First-principles data

zinc-blende GaP (F-43m), -0.8% biaxial strain in the (001) plane by AM05 -> calculated band gap E_g 1.45 eV [expt.: unstrained GaP (zinc blende, F-43m): band gap 2.26 eV (indirect)]
Nowotny–Juza ZnLiN, external pressure of 15 GPa by DFT (PBEsol) -> calculated band gap E_g 1.14 eV [expt.: ZnLiN (F-43m) at ambient pressure: band gap 1.91 eV (at an unstated temperature)]
ordered In₀.₅Al₀.₅P (#156) by HSE06@PBE -> calculated band gap E_g 2.16 eV [expt.: In0.5Al0.5P (alloy, F-43m): smallest direct gap 2.61 eV (film, 6e+17 carriers per cm³, p-type cladding layer in laser structure, photoreflectance)]
zinc-blende HgSe (F-43m) by HSEsol -> calculated band gap E_g 0.00 eV [expt.: band gap 0.0 eV (zero-gap material)]
WSiC₂ (#115) by revPBE -> calculated band gap E_g 0.00 eV
zincblende InP (#216), biaxial ε_∥ = -1%, (111) plane by DFT-LDA -> calculated band gap E_g 0.54 eV [expt.: unstrained InP (zincblende, F-43m): band gap 1.42 eV]
cubic Rb₂GeF₆ (#225) by HSE06 hybrid DFT -> calculated band gap E_g 8.71 eV
ordered Sc₀.₅Al₀.₅N (#115), biaxial ε_∥ = -0.8%, (001) plane by PBE0 -> calculated band gap E_g 4.17 eV
Al₃P₂N (#36) by PBEsol+D3(BJ) -> calculated band gap E_g 1.80 eV
zincblende AlAs (#216), biaxial ε_∥ = -2.4%, (110) plane by PBE+D4 -> calculated band gap E_g 1.06 eV [expt.: unstrained AlAs (zincblende, F-43m): band gap 2.23 eV (0 K)]
antifluorite Li₂Se, external pressure of 1.5 GPa by PBE+D3 -> calculated band gap E_g 3.35 eV
rock-salt SrTe (Fm-3m), +0.8% biaxial strain in the (001) plane by GLLB-SC -> calculated band gap E_g 3.38 eV [expt.: unstrained SrTe (Fm-3m): smallest direct gap 3.6 eV (optical spectroscopy)]
Cr (Im-3m), at 8 GPa by r2SCAN meta-GGA -> calculated band gap E_g 0.00 eV [expt.: Cr (bcc, Im-3m) at ambient pressure: band gap 0 eV (a metal, no gap)]
tetragonal InLiO₂, biaxial ε_∥ = +1%, (001) plane by DFT (PBEsol) -> calculated band gap E_g 1.95 eV [expt.: InLiO2 (I41/amd): optical gap 4.0 eV (from a Tauc plot, at an unstated temperature, by diffuse reflectance, on a powder)]
CaSiF₆ (#225) by HSE06@PBE -> calculated band gap E_g 9.70 eV
GaBPSb (P3m1), +1.5% biaxial strain in the (0001) plane by DFT (PBE) -> calculated band gap E_g 0.66 eV
MnP-type IrSi (#62) by DFT (PBE) -> calculated band gap E_g 0.00 eV
GaIn₂P₂As (#119) by HSE06@PBE -> calculated band gap E_g 1.13 eV
SbB₃N₄ (#215) by r2SCAN meta-GGA -> calculated band gap E_g 0.00 eV
GaInScN₃ (#156) by DFT (PBE) -> calculated band gap E_g 1.64 eV
Ta₃W (#123), lattice fixed to that of WMo₃ by DFT (PBEsol) -> calculated band gap E_g 0.00 eV
ZrVC₂ (#166) by DFT (PBEsol) -> calculated band gap E_g 0.00 eV
tetragonal BaO2 (I4/mmm) by PBE0@PBE -> calculated band gap E_g 4.66 eV
HP3-SiS₂, lattice fixed to that of GeS₂ by PBEsol+D3(BJ) -> calculated band gap E_g 3.10 eV
CsAu3S2 (P-3m1) by HSE06@PBE -> calculated band gap E_g 2.73 eV
TiSiC₂ (#160), biaxial ε_∥ = +1.5%, (0001) plane by HSEsol -> calculated band gap E_g 2.08 eV
half-Heusler NbRuSb (F-43m) by B3LYP -> calculated band gap E_g 1.38 eV
ordered Ge₀.₅Si₀.₅C (#160) by optB88-vdW -> calculated band gap E_g 0.50 eV
ZnAu (#221), lattice fixed to that of CuZn by vdW-DF -> calculated band gap E_g 0.00 eV [expt.: unstrained ZnAu (CsCl type, Pm-3m): band gap 0 eV (a metal, no gap)]
cubic BN by GW (G₀W₀@PBE) -> calculated band gap E_g 6.05 eV [expt.: band gap 6.4 eV (cubic)]
MgNaAs (#129) by HSE06@PBE -> calculated band gap E_g 1.74 eV
face-centered cubic Pd, sheared by +3.38% between the [110] and [001] axes by DFT-LDA -> calculated band gap E_g 0.00 eV [expt.: unstrained Pd (Fm-3m): band gap 0 eV (a metal, no gap)]